DFT results

r²SCAN gives SrMgTiO4 in Pnma a magnetic moment of 0.00 μB/atom.
r2SCAN+U predicts that MnSn(BO3)2 in R-3 has a magnetic moment of 0.00 μB/atom. In experiments on it, the saturation moment per atom is 0.502 μB (powder, in a saturating field, 1.8 K, saturation magnetization in fields up to 14 T).
r2SCAN+rVV10 predicts that Ba3Ca2Cl9 in I-4m2 has a magnetic moment of 0.07 μB/atom.
r2SCAN+U gives SrMnO3 in R-3m (remark: the magnetic order is undecided) a magnetic moment of 0.00 μB/atom.
r2SCAN+rVV10 gives Fe4I2Cl13 in P-1 a magnetic moment of 0.00 μB/atom.
r²SCAN gives Cs2BiCl5 in C2/m a magnetic moment of 0.00 μB/atom.
r²SCAN gives VMn3Rh4 in Im-3m a magnetic moment of 1.77 μB/atom.
PBE predicts that ZrTaOsIr in Cmcm has a magnetic moment of 0.00 μB/atom.
HSEsol predicts that Li2GaAlS4 in I-4 has a magnetic moment of 0.00 μB/atom.
r2SCAN+rVV10 gives antiperovskite Sc3InC in Pm-3m a magnetic moment of 0.00 μB/atom.
r2SCAN+rVV10 gives CsAu3O2 in P-3m1 a magnetic moment of 0.00 μB/atom.
r2SCAN+U predicts that Ca2Ni3F12 in R3 has a magnetic moment of 0.00 μB/atom.